Calculated properties

1. (111)-oriented fcc copper surface, 4.2 Å film: PW91 (remark: doubtful: it includes the strain energy of another functional's geometry) specific surface energy 1.3 J/m²; vs experiment: Cu (Fm-3m): mean surface energy 1.725 J/m² (crystal-vapour)
2. (11-20)-oriented KRbH2 surface (R-3m, no. 166), 8.3 Å film: HSE06+D3(BJ) E_vac − E_CBM 0.9 eV
3. SiC (R-3m), P substituting for Si, 1 in 14: WC (remark: doubtful: it includes the strain energy of another functional's geometry) substitution energy E_sub 0.8 eV
4. Y2Sc4AlInN8 (Fmmm): DFT (LDA) direction-averaged hole mass m_h (harmonic mean) 0.415 m_e, enthalpy of mixing ΔH_mix from the Pmmm end members YSc2AlN4 and YSc2InN4 -0.318 meV/atom
5. Sb4SeTe5 (C2/m), (010) surface, 4.2 Å film: PET-MAD-S 1.6 (machine-learned potential) specific surface energy 0.1 J/m²
6. MgCaZnO3 (P3m1): HSE06@PBE theoretical width of the largest electronic gap close to E_F 3.529 eV, theoretical energy gap between occupied and unoccupied states 3.529 eV
7. PtCu (R-3m), (10-11) surface, 6.9 Å film: DFT-PBE density of states within about 0.2 eV of the Fermi energy 0.823 states/eV per atom
8. stishovite (silicon(IV) oxide) (P4_2/mnm, no. 136): DFT-r2SCAN theoretical E_g 6.5 eV; vs experiment: optical gap 8.75 eV (single crystal, 290 K, optical absorption threshold)